DFT results

Compound	experiment	Theory	Volume per atom [A^3/atom]
wurtzite gallium mononitride	volume 11.52 Å³/atom (diffraction)	LDA	11.1